With HSE06 hybrid DFT, we obtain for PbSbO2I [I4mm] a calculated smallest valence-to-conduction band gap at the same k-point of 2.465 eV. In experiments on PbSbO2I (alloy, I4/mmm), the band gap is 2.48 eV (UV/Vis diffuse reflectance).
Calculations on zinc blende BP (strained +3% in shear between [110] and [001]) with r2SCANh yield a calculated smallest valence-to-conduction band gap at the same k-point of 3.830 eV, an E_strain of 6.630 meV/atom and a shearing stress (τ) of 6.104 GPa. In experiments on BP (F-43m), the smallest direct gap is 4.25 eV (film, photo- and electroreflectance).
Calculations on zinc blende MgTe (biaxial ε∥ = +1.6%, (001) plane) with DD-RSH-CAM yield a calculated smallest valence-to-conduction band gap at the same k-point of 3.495 eV. As measured, unstrained MgTe (zincblende, F-43m) has a band gap of 3.4 eV (direct, low temperature).
With WC, we obtain for ZnSnTe₂ [R3m, #160] (P = 1 GPa) (remark: doubtful: the gap is so narrow that the bands may be crossed or inverted) a calculated smallest valence-to-conduction band gap at the same k-point of 0.521 eV.
Calculations on MgHg2Zn2Te5 [Imm2] with HSE06 hybrid DFT yield a calculated smallest valence-to-conduction band gap at the same k-point of 1.123 eV.
With MS2, we obtain for KInCl4 [I-4] a calculated smallest valence-to-conduction band gap at the same k-point of 4.189 eV.
With RS-DDH, we obtain for ordered AlP₀.₇₅As₀.₂₅ [R3m, #160] (biaxial ε∥ = -1.5%, (0001) plane) a calculated smallest valence-to-conduction band gap at the same k-point of 3.004 eV.
With B3LYP, we obtain for In4AlSb5 [Imm2] a calculated smallest valence-to-conduction band gap at the same k-point of 0.671 eV.